compound, space group, system, theory, remark, result, measured
3R-MoSSe, -, +1% [11-20] uniaxial strain, PBE+D3(BJ), -, static dielectric constant 14.5, -
GaAlN2, Pmn21, "+2.4% uniaxial strain along [100], other dimensions held", PBE, -, mean electron effective mass 0.23 electron masses, -
rhombohedral lanthanum manganese oxide, -, FM state, PBEsol, -, net magnetic moment 0.74 μB per atom, -
LiCaSn, "P-6m2, hexagonal", -, AM05, -, calculated band gap 0.00 eV, -
ordered Ta1.5Nb0.5O5, "Pm, monoclinic", -, PBE, -, lattice constant a 6.861 Å; lattice constant b 3.886 Å; lattice constant c 7.736 Å; density 6.681 g/cm³; mean distance to the nearest neighbour 1.943 Å; β of the conventional cell 106.5 °, -
Ba3HfSn2O9, "P4/mmm, tetragonal", -, SevenNet-l3i5 (machine-learned potential), -, volume 14.7 Å³ per atom, -
Li2FeO3, Cmc21, -, PBEsol0, -, net magnetic moment 0.00 μB per atom, -
FePt2Ni9, "P4/mmm, tetragonal", -1% [001] uniaxial strain, PBEsol, -, net magnetic moment 0.79 μB per atom, -
AgCu2Sn, "Pmm2, orthorhombic", -, PBEsol, -, longest distance from Ag to its first shell of neighbours 3.025 Å, -
ordered InP0.2Sb0.8, "R3m, rhombohedral", -, SCAN, doubtful, density of states within about 0.2 eV of the Fermi level 0.038 states/eV per atom, -
NbTa5, "Cmmm, orthorhombic", in the unit cell of NbMo5, PBEsol, -, calculated band gap 0.00 eV, -
CdHgSSe, P3m1, -, PBEsol, -, volume 26.8 Å³ per atom, -
CuInGeS4, "I-4, tetragonal", under biaxial strain of +2.4% in the (001) plane, PBEsol, doubtful, hole mass (harmonic mean over directions) 1.212 m_e, -
ordered Ga0.25Sc0.75N, "P-43m, cubic", -, PET-OMAD-S (machine-learned potential), -, volume 13.5 Å³ per atom, -
MgTiS3, "P1, triclinic", -, HSE06, -, calculated smallest direct gap 0.938 eV, -
HfSn3O8, "C2/m, monoclinic", in the unit cell of HfTi3O8, SevenNet-l3i5 (machine-learned potential), -, lowest optical phonon at the zone centre (negative if imaginary) 92.75 cm⁻¹, -
FeAl2O4, Fd-3m, +1.5% biaxial strain in the (001) plane, PBEsol, "doubtful: the average over energy may be far from the value at the Fermi level itself, and can even change the other way", density of states within about 0.4 eV of the Fermi level 0.395 states/eV per atom, -
ordered Cd0.5Zn0.5SiO3, "R3, rhombohedral", -, MACE-MPA-0 (machine-learned potential), without LO-TO splitting, highest zone-center phonon frequency 749 cm⁻¹, -
ScAlO3 (scandium orthoaluminate), "C2/m, monoclinic", -, r2SCAN, -, calculated smallest direct gap 4.618 eV, -
ordered In0.5Sc0.5N, "P4/mmm, tetragonal", -, PBEsol, -, bulk modulus 194 GPa, -
Na2GeS3, "Cmc2_1, orthorhombic", -, PBEsol, -, calculated smallest direct gap 2.472 eV, -
Fe2CoPd, "P-6m2, hexagonal", -, SevenNet-0 (machine-learned potential), -, bulk modulus 183 GPa, -
ordered Ba0.5Ca0.5Hf0.5Ti0.5O3, "I-4, tetragonal", under biaxial strain of -1.5% in the (001) plane, MACE-MPA-0 (machine-learned potential), -, volume 12.9 Å³ per atom, -
NiW, "R-3m, rhombohedral", in the unit cell of NiFe, PBEsol, -, calculated band gap 0.00 eV, -
Ni2AuPb, "Fm-3m, cubic", -, PBEsol, -, formation energy 0.10 eV per atom, -
Hf4ZrCN4, "Imm2, orthorhombic", "ε_biax = -2.4% in the (001) plane, all other strains zero", r2SCAN, -, mean distance to the nearest neighbour 2.216 Å; shortest distance from C to its first shell of neighbours 2.213 Å; longest distance from C to its first shell of neighbours 2.268 Å, -
Sn2GePb5, "Pmm2, orthorhombic", "ε_biax = +3% in the (001) plane, all other strains zero", MACE-MPA-0 (machine-learned potential), -, "energy relative to the unstrained cell 11.66 meV/atom; mean in-plane stress, positive in tension 1.529 GPa", -
NaCrSe2, "R-3m, rhombohedral", -, PBE+U, -, net magnetic moment 0.75 μB per atom, "saturation moment per atom = 0.75 μB (single crystal, in a saturating field, 2 K, SQUID magnetometry)"
MoTaS4, "P-6m2, hexagonal", -, LDA, without LO-TO splitting, highest zone-center phonon frequency 454 cm⁻¹, -
Sc4InGaN6, "C2/m, monoclinic", under biaxial strain of -4.5% in the (001) plane, LDA, doubtful, mean electron effective mass 0.44 electron masses, -
Nb2Si3C3Sn2, "P3m1, trigonal", -, rev-vdW-DF2, -, density of states within about 0.2 eV of the Fermi level 0.689 states/eV per atom, -
FePtNi2, "P3m1, trigonal", -, MACE-MPA-0 (machine-learned potential), -, lowest optical phonon at the zone centre (negative if imaginary) 74.76 cm⁻¹, -